{"compound": "AlO3Y(11-20) surface", "space_group": "R-3c, rhombohedral", "system": "10.5 Å slab", "method": "LDA", "ionization potential [eV]": 6.91}
{"compound": "tetragonal rutile O2V", "method": "LDA", "volume [A^3/atom]": 9.3, "experimental value": "volume 9.77 Å³/atom (diffraction)"}